Computed values

formula & symmetry & system & functional & remark & result & lab value \\
\hline
Rb$_{2}$MgMnF$_{6}$ (rubidium magnesium manganese fluoride) & #123 & - & DSH & not the ground state & net magnetic moment 0.50 μB/atom & - \\
Ca4Se3 & R-3m & - & r²SCAN+D3(BJ) & - & density of states within about 0.2 eV of the Fermi level 0.137 states/eV per atom & - \\
HfTiAg$_{10}$ intermetallic & #139 & uniaxially strained by -0.5% along [001] & BEEF-vdW & - & density of states within about 0.4 eV of the Fermi level 0.581 states/eV per atom & - \\
BaAu$_{4}$Bi$_{4}$ intermetallic & #87 & - & HSE & - & volume 28.6 Å³/atom & - \\
Al$_{5}$B$_{2}$P$_{2}$As$_{5}$ & #160 & +2% biaxial strain parallel to (0001) & MACE-MPA-0 (machine-learned potential) & - & energy relative to the unstrained cell 7.857 meV/atom; mean in-plane stress, positive in tension 3.138 GPa & - \\
RuGa2Al6 & P-62m & - & r²SCAN & - & calculated band gap 0.00 eV & - \\
NaNbO2 & P-6m2 & - & GGA-PBEsol & - & mean electron effective mass 0.89 m_e & - \\
CdZn$_{3}$SnO$_{6}$ (cadmium zinc tin oxide) & #160 & - & SevenNet-0 (machine-learned potential) & - & volume 13.2 Å³/atom & - \\
LuYH$_{2}$O$_{2}$S$_{2}$ & #6 & - & HSE06+BSE & doubtful & binding energy of the lowest direct exciton 0.524 eV & - \\
VAu$_{3}$SSe$_{3}$ & #160 & - & r²SCAN & - & mean electron effective mass 1.70 m_e & - \\
LiCuAg$_{2}$Cl$_{4}$ (lithium copper silver chloride) & #25 & - & HSE & - & calculated band gap 2.47 eV & - \\
Ti$_{3}$CoPt$_{2}$Si$_{3}$ (titanium cobalt platinum silicide) & #156 & - & SCAN & - & density of states within about 0.2 eV of the Fermi level 0.528 states/eV per atom & - \\
Ti$_{5}$Pb$_{3}$ intermetallic & #193 & - & rSCAN & - & calculated band gap 0.00 eV & - \\
rhodochrosite (MnCO3) & R-3c & +1% uniaxial strain along [0001] & GGA-PBEsol & - & volume 10.1 Å³/atom & unstrained MnCO3 (R-3c): volume = 10.29 Å³/atom (295 K, diffraction) \\
FeAl$_{2}$B$_{2}$ (iron aluminum boride) & #127 & - & GGA-PBEsol & - & density of states within about 0.2 eV of the Fermi level 0.380 states/eV per atom; spin polarisation near the Fermi level 7.82 %; shear modulus (Hill average) 134.6 GPa; Young's modulus (Hill average) 331.8 GPa; elastic constant C11 461.2 GPa; elastic constant C12 102.4 GPa & - \\
RhSb$_{3}$Se$_{3}$S$_{5}$ & #8 & - & r²SCAN+rVV10 & - & lattice constant a 12.60 Å; lattice constant b 7.349 Å; lattice constant c 7.351 Å; density 5.152 g/cm³; mean distance to the nearest neighbour 2.516 Å; β of the conventional cell 125.0 ° & - \\
MnNi$_{5}$ intermetallic & #65 & - & MEAM (force field) & without LO-TO splitting & highest zone-center phonon frequency 317 cm-1 & - \\
Sn$_{5}$STe$_{4}$ & #166 & external pressure of 4 GPa & r²SCAN & - & lattice constant a 4.328 Å; lattice constant c 52.55 Å; density 6.638 g/cm³; mean distance to the nearest neighbour 3.033 Å; shortest distance from S to its first shell of neighbours 2.884 Å; longest distance from S to its first shell of neighbours 2.884 Å & - \\
NbNi$_{2}$Al$_{3}$ intermetallic & #123 & - & PET-OMat-S (machine-learned potential) & - & shear modulus (Hill average) 81.64 GPa; Young's modulus (Hill average) 208.4 GPa; elastic constant C11 258.6 GPa; elastic constant C12 89.15 GPa; elastic constant C13 126.0 GPa; elastic constant C33 200.5 GPa & - \\
Ti$_{3}$Co$_{4}$ intermetallic & #139 & - & AM05 & - & formation energy -0.16 eV/atom & - \\
Pb$_{2}$Mg$_{2}$P$_{3}$As & #5 & - & HSE & - & elastic Debye temperature 251.6 K & - \\
Sc$_{6}$SeTe$_{8}$ & #156 & -1% biaxial strain parallel to (0001) & rev-vdW-DF2 & - & volume 28.5 Å³/atom & - \\
MgHgSn$_{2}$P$_{4}$ (magnesium mercury tin phosphide) & #82 & - & r²SCAN & - & hole mass (harmonic mean over directions) 0.250 m_e; shear modulus (Hill average) 31.01 GPa; Young's modulus (Hill average) 80.21 GPa; elastic constant C11 91.48 GPa; elastic constant C12 51.44 GPa & - \\
Ba$_{3}$SrFe$_{2}$Se$_{9}$ (barium strontium iron selenide) & #156 & external pressure of 6 GPa & HSE & not the ground state; doubtful: the cell's symmetry or starting geometry may have kept it from a lower structure & volume 25.1 Å³/atom & - \\
ZrAuF$_{6}$ (zirconium gold fluoride) & #225 & - & r²SCAN & - & lattice constant a 8.520 Å; density 4.319 g/cm³; mean distance to the nearest neighbour 2.042 Å & - \\
Kr (krypton) & #225 & external pressure of 2 GPa & BEEF-vdW & - & onset of strong absorption (10 per μm) 8.256 eV; reflectance at 589 nm 4.218 %; refractive index at 589 nm 1.517; extinction coefficient at 589 nm 0.000; refractive index at 193 nm 1.666; extinction coefficient at 193 nm 0.000 & Kr (solid, Fm-3m) at ambient pressure: refractive index = 1.367 (at 589 nm, 67 K) \\
V$_{3}$NiCo$_{4}$Si$_{4}$ (vanadium nickel cobalt silicide) & #6 & - & PET-OMat-S (machine-learned potential) & - & volume 11.9 Å³/atom & - \\
Sc2Rh4TlAl & P4/mmm & - & rev-vdW-DF2 & - & volume 16.0 Å³/atom & - \\
Sc$_{2}$O$_{3}$ (scandium oxide) & #61 & +3.6% biaxial strain parallel to (100) & HSE & - & volume 11.9 Å³/atom & unstrained Sc2O3 (Ia-3): volume = 11.80 Å³/atom (diffraction) \\
SnPt3Te8 & P2/m & -3% biaxial strain in the (010) plane & r²SCAN & - & lattice constant a 6.837 Å; lattice constant b 4.132 Å; lattice constant c 11.32 Å; density 8.954 g/cm³; mean distance to the nearest neighbour 2.708 Å; shortest distance from Sn to its first shell of neighbours 2.863 Å & - \\
Hf4Se2TeS5 & Cm & - & r²SCAN+rVV10 & - & mean electron effective mass 0.42 m_e & - \\
BaAl$_{2}$ZrO$_{6}$ (barium aluminum zirconium oxide) & #14 & -2.4% biaxial strain parallel to (001) & r²SCAN & - & volume 13.3 Å³/atom & - \\